| compound | symmetry | case | functional | theoretical band gap [eV] | expt. |
|---|---|---|---|---|---|
| PdSrZn4 | P-6m2, no. 187 | - | hybrid DFT (HSE06) | 0.00 | - |
| Al2Ga2N5Y | R3m, no. 160 | - | MGGAC | 2.71 | - |
| Ni2Sn | Fd-3m, no. 227 | - | BEEF-vdW | 0.00 | - |
| BaCdPb | P63/mmc, no. 194 | - | PBEsol+SOC | 0.00 | - |
| HgInY3Zn | I4/mmm, no. 139 | - | vdW-DF3-opt2 | 0.00 | - |
| LaN2OTa | Ima2, no. 46 | - | DD-r2SCANH | 1.85 | LaN2OTa (C2/m): band gap 1.99 eV (powder, diffuse reflectance) |
| Ag3F7Si | Cm, no. 8 | (100) plane strained biaxially by +1.5% | hybrid DFT (HSE06) | 2.88 | - |
| Al5As4B2Sb3 | R3m, no. 160 | - | optB86b-vdW | 0.00 | - |
| Al4Ga2La | Cmmm, no. 65 | - | DFT-LDA | 0.00 | - |
| ordered Sc0.75Al0.25N | Cmmm, no. 65 | - | SCAN0 | 2.29 | - |
| ordered BeS0.5Se0.5 | I-42d, no. 122 | - | vdW-DF3-opt1 | 2.83 | - |
| AsLa6P3Se2 | C2, no. 5 | (100) plane strained biaxially by +1.6% | DFT (r2SCAN) | 0.00 | - |